rhombohedral tungsten(IV) sulfide; HSEsol; computed direct gap Eg,dir 2.210 eV; vs experiment: smallest direct gap 2.06 eV (3R, 77 K, A exciton transition energy, exciton binding not added)
Bi7Sb (R3m), +1% uniaxial strain along [0001]; BLYP (remark: doubtful: it relaxed to a cell whose proportions differ from the given one's by over 8%); E_strain 0.111 meV/atom; uniaxial normal stress (compression negative) 0.086 GPa
Fe2RhCo (Cmmm); r2SCAN+rVV10 (remark: doubtful: it includes the strain energy of another functional's geometry); formation enthalpy -0.18 eV atom⁻¹
Na2BaMgP2O8 (P-3), -2.25% biaxial strain in the (0001) plane; GGA-PBE; ε(0) 10.3
Ruddlesden–Popper Sr3V2O7 (I4/mmm), uniaxial strain ε = +1% along [001]; GGA-PBEsol; mean transverse strain ε_trans -0.242 %
orthorhombic TaMo2ReS8 (Pmm2), (010)-plane biaxial strain: +1%; HSE06@PBE; computed direct gap Eg,dir 1.933 eV
tetragonal aluminum orthotantalate (AlTaO4) (P-4m2), under 4.5 GPa pressure; GW (G₀W₀@LDA); computed band-gap energy 4.99 eV
chalcopyrite CuGaSe2 (I-42d), at 1 GPa; r²SCAN; V/N 21.5 Å³/atom; vs experiment: CuGaSe2 (I-42d) at ambient pressure: volume 21.76 Å³/atom (293 K, diffraction)
hexagonal dipraseodymium trioxide, uniaxial strain ε = -1.5% along [1-100]; GGA-PBE; mean transverse strain ε_trans 0.676 %
trigonal titanium disulphide (TiS2) (P-3m1), (0001)-plane biaxial strain: +1.2%; PBE+D3(BJ) (remark: without LO-TO splitting); maximum zone-center phonon frequency (no LO-TO splitting) 372 cm^-1
rhombohedral Ta4CN3 (R-3m), under 7.5 GPa pressure; GGA-PBEsol; V/N 10.4 Å³/atom
orthorhombic barium carbonate (BaCO3) (Pnma); DFT-LDA; formation enthalpy -2.55 eV atom⁻¹; vs experiment: formation enthalpy -291.3 kcal/mol, or -2.526 eV/atom (witherite, single crystal, 298 K)